When the vanadium monosulfide(11-20) surface in P-6m2, #187 (7.8 Å thick) is calculated with PBEsol+DMFT, the highest long-lived on-site d-electron moment in the paramagnetic (PM) phase is 2.041 μB and the max. d-shell μ_inst is 2.584 μB.

When Bi substituting for Ta in pyrochlore calcium pyrotantalate (1 of 8 replaced) is calculated with OFR2 (remark: doubtful: it includes the strain energy of another functional's geometry), the substitution energy is 7.66 eV.

We ran LDA on a neutral Al vacancy (next to 1 Al and 2 Ge) in La2Al2Ge in Cmcm, #63 (supercell of 30 atoms) and found that its DOS near EF (about ±0.4 eV) is 0.709 states/eV per atom.

We ran PBEsol on the Y4Sc3(101) surface in I4/mmm, #139 (6.8 Å thick) and found that its DOS near EF (about ±0.2 eV) is 2.101 states/eV per atom.

We ran HISS on a (10-10) film of beryllium nitride (thickness ~7 Å, Mn replacing the outermost Be atoms) and found that its max. atomic spin moment ms is 3.812 μB.

We ran r2SCAN on the Bi2InS4Cl(010) surface in C2/m, #12 (5.8 Å thick) and found that its electron affinity is 4.24 eV.

We ran r2SCAN on the Co2Cu5(11-20) surface in R-3m, #166 (5.0 Å thick) (remark: doubtful) and found that its spin polarization near the Fermi level is -34.16 %.

We ran r2SCAN on a neutral Hf vacancy in HfRuSb in F-43m, #216 (24-atom supercell, referenced to the pure elements) and found that its formation energy is 2.76 eV.

We ran SCAN on the alpha-cristobalite silica(001) surface (7.0 Å thick) and found that its IP is 8.39 eV. Experiment gives SiO2 (amorphous) an ionisation energy of 9.4 eV.

When the (100) surface of GaAl4Sb5 in I-4m2 (4.4 Å film) is calculated with HSE03, the calculated Eg is 1.80 eV. When Al0.8Ga0.2Sb (alloy, F-43m) is measured, the band gap is 1.49 eV (300 K, cast ingot, p-type 8.6e17 to 2.8e18 cm-3, optical).

We ran r2SCAN on the CoNi3Cu2(11-20) surface in P3m1, #156 (4.9 Å thick) and found that its total magnetic moment per atom is 0.70 μB/atom.

We ran PBEsol on the Ru4Ir4Ni(001) surface in I4/mmm, #139 (5.6 Å thick) and found that its E_vac − EF is 5.23 eV.

We ran r2SCAN on Ru2Ir9Ni in P4/mmm, #123 and found that its DOS near EF (about ±0.4 eV) is 0.944 states/eV per atom.

We ran HISS on the K5CuSb2(10-10) surface in R-3m, #166 (6.8 Å thick) and found that its calculated Eg is 0.00 eV.

When S substituting for O (site 2 of 4) in Sc2ZnO4 in R3m, #160 (1 of 16 replaced) is calculated with r2SCAN+rVV10, the substitution energy is 3.58 eV.

When a neutral Ge vacancy (site 2 of 3) in Sn3Ge3Si8 in R3m (42-atom cell, from the pure elements) is calculated with r2SCAN+SOC (remark: doubtful: it includes the strain energy of another functional's geometry), the formation energy is 1.77 eV.

When the CaPdGe(010) surface in P21/c, #14 (8.6 Å thick) is calculated with LDA, the calculated Eg is 0.00 eV.

When Cl substituting for S (site 3 of 5) in Zr2Sn3S5Se5 in P3m1, #156 (1 of 15 replaced) is calculated with PET-OMat-S (machine-learned potential) (remark: doubtful: it includes the strain energy of another functional's geometry), the substitution energy is -0.57 eV.

When a neutral Sc vacancy in spinel magnesium scandium selenide (28-atom supercell, referenced to the pure elements) is calculated with rSCAN (remark: doubtful: it includes the strain energy of another functional's geometry), the formation energy is 7.51 eV.

We ran PET-MAD-S 1.6 (machine-learned potential) on the BaGaSbF(100) surface in P4/nmm, #129 (4.8 Å thick) and found that its surface energy γ is 0.52 J m⁻².

When lithium manganese(III) oxide in Fddd, #70 is calculated with r2SCAN, the max. atomic spin moment ms is 3.371 μB. Experimentally, LiMnO2 (Pmmn) has an ordered moment of 3.69 μB (for Mn, 11 K, neutron powder diffraction).

When the Co4Pt3Ni(010) surface in Immm, #71 (5.6 Å thick) is calculated with HISS (remark: doubtful: the cells may be in different spin or electronic states, so their differences needn't come from the stated change), the DOS near EF (about ±0.2 eV) is 0.228 states/eV per atom, the spin polarization near the Fermi level is -4.11 % and the max. atomic spin moment ms is 2.543 μB.

We ran PBEsol on the MnCoGe(10-10) surface in P-62m, #189 (10.5 Å thick) and found that its total magnetic moment per atom is 1.32 μB/atom.

When Ir2CoGa4 in R-3m is calculated with r2SCAN, the DOS near EF (about ±0.4 eV) is 0.527 states/eV per atom.

We ran PBEsol on the (110) surface of TaRh2Ga in P4/mmm (8.1 Å film) and found that its E_vac − EF is 4.61 eV.

When Ta3NbMn2 in P4/mmm, #123 is calculated with PBEsol (remark: without LO-TO splitting), the highest phonon wavenumber at q = 0 (without LO–TO splitting) is 286 cm⁻¹.

We ran r2SCAN on magnesium boron nitride in P4/mmm, #123 and found that its median energy of optical transitions is 7.822 eV.

We ran LDA on the (10-10) surface of In2GaAs2Sb in P-3m1 (13.6 Å film) and found that its DOS near EF (about ±0.2 eV) is 0.542 states/eV per atom.

When the thortveitite-type calcium pyroarsenate(110) surface (11.1 Å thick) is calculated with PBEsol+D3(BJ) (remark: doubtful: it includes the strain energy of another functional's geometry), the surface energy γ is 0.81 J m⁻².

We ran HSE06 on RbLi2YCl6 in R-3, #148 and found that its volume per atom is 29.7 Å³ per atom.

When the BaGa2Al4(100) surface in Cmmm, #65 (9.0 Å thick) is calculated with r2SCAN (remark: doubtful), the DOS near EF (about ±0.2 eV) is 0.385 states/eV per atom.

When the Mg2Cd3STe4(100) surface in Imm2, #44 (4.5 Å thick) is calculated with HSEsol, the calculated Eg is 3.21 eV.